DFT-PBEsol predicts that rhombohedral Co$_{3}$RuSi$_{4}$ (R3) (+5.4% shear strain between [1-100] and [0001]) has a near-Fermi-level density of states (DOS, window half-width ≈ 0.2 eV) of 0.599 states/eV per atom, a spin polarization P close to the Fermi level of -31.45 %, a highest spin magnetic moment among all atomic sites of 0.241 μ_B, an E$_{strain}$ of 11.37 meV atom⁻¹ and a shearing stress (τ) of 6.018 GPa.
PET-OMAD-S (machine-learned potential) gives ε-TiH2 (I4/mmm) (+0.8% biaxial strain in the (001) plane) a softest optical mode frequency at q = 0 (negative if unstable) of 1140 cm⁻¹.
DFT-PBEsol predicts that hexagonal Cu$_{2}$La (P6/mmm) (remark: without LO-TO splitting) has a highest phonon wavenumber at q = 0 (without LO–TO splitting) of 194 cm⁻¹.
DFT-PBEsol predicts that tetragonal AgAuMg$_{6}$ (I4/mmm) has a density of 4.891 g/cm³ and an avg. NN distance r$_{NN}$ of 2.993 Å.
DFT-PBE gives monoclinic AlFeLa$_{2}$O$_{6}$ (C2/m) a total magnetic moment per atom of 0.50 Bohr magnetons per atom.
PET-OMat-S (machine-learned potential) predicts that rhombohedral TaAlCSi (R3m) has a ΔH$_{f}$ of -0.17 eV atom⁻¹.
hybrid DFT (HSE06) gives PbFCl-type CaFCl a calculated min. direct gap of 7.252 eV.
DFT-PBEsol gives In3GaP4 (Pmm2) a largest In–ligand distance in the first coordination shell of 2.554 Å.
DFT-PBE gives tetragonal AlCo$_{2}$Ta (P4/mmm) (remark: without LO-TO splitting) a highest phonon wavenumber at q = 0 (without LO–TO splitting) of 335 cm⁻¹.
DFT (r2SCAN) gives Cs4Cr2O5 (C2/c) a total magnetic moment per atom of 0.00 Bohr magnetons per atom.
DFT-PBEsol predicts that orthorhombic Pt$_{3}$Ru$_{7}$ (Amm2) has a mean atomic volume of 13.8 Å³ per atom.
HSE06@PBE gives monoclinic GeSi$_{5}$ (Pm) a calculated band gap of 1.02 eV.
GW (G0W0 from PBE) gives cubic SrSnO3 (Pm-3m) (+2% uniaxial strain along [111], other dimensions held) a calculated band gap of 1.98 eV. As measured, unstrained SrSnO3 (Pnma) has a band gap of 4.0 eV (approximate value).
DFT-PBEsol predicts that cubic Fe$_{3}$O$_{4}$ (triiron tetraoxide) (Fd$\bar{3}$m) (+0.8% biaxial strain in the (110) plane) (remark: not the ground state) has a mean atomic volume of 9.4 Å³ per atom. In experiments on unstrained Fe3O4 (Fd-3m), the volume is 10.57 Å³/atom (diffraction).
DFT-PBE gives CdSnO3 (C2/m) (-3% biaxial strain in the (010) plane, other dimensions held) an avg. NN distance r$_{NN}$ of 2.045 Å, a shortest center-to-vertex distance in the Cd coordination polyhedron of 2.129 Å and a largest Cd–ligand distance in the first coordination shell of 2.191 Å.
DFT-PBE predicts that hexagonal Ru$_{6}$LaDyC$_{4}$ (P6/mmm) (+1.2% biaxial strain in the (11-20) plane) has a (11$\bar{2}$0) out-of-plane strain of -0.809 %.
DFT-PBEsol predicts that rhombohedral AlBNAs (R3m) (-0.75% biaxial strain in the (0001) plane) has an E$_{strain}$ of 1.809 meV atom⁻¹ and a mean in-plane stress σ$_{∥}$ (positive = tensile) of -3.063 GPa.
DFT-PBE predicts that Sr2OI2 (Cmmm) has a m$_{e}$* of 0.66 m₀.
PET-OMat-S (machine-learned potential) predicts that zinc-blende boron monophosphide (F$\bar{4}$3m) has a mean atomic volume of 11.7 Å³ per atom. Measurements on BP (F-43m) find a volume of 11.77 Å³/atom (diffraction).
DFT-PBEsol gives rhombohedral TiBi$_{2}$MgO$_{6}$ (R$\bar{3}$) (+1% biaxial strain in the (0001) plane) a (0001) out-of-plane strain of -0.473 %.
DFT-PBEsol gives a sheet of TaRe2S5Se (+2.4% uniaxial strain in its plane, at right angles to a shortest lattice vector) (remark: doubtful) an electron work function of 4.76 eV.
DFT-PBEsol predicts that monoclinic ZnNa$_{6}$Sb$_{2}$ (C2/m) has an average distance from the Sb site to its first coordination shell of 2.647 Å.
DFT-PBE predicts that monoclinic Cd$_{2}$MgSeTe$_{2}$ (Cm) (+3% uniaxial strain along [010], other dimensions held) has an E$_{strain}$ of 5.421 meV atom⁻¹ and a uniaxial stress σ (positive in tension) of 1.684 GPa.
vdW-DF-cx predicts that monoclinic Sc$_{2}$GeSnO$_{7}$ (Cm) has a mean atomic volume of 13.4 Å³ per atom.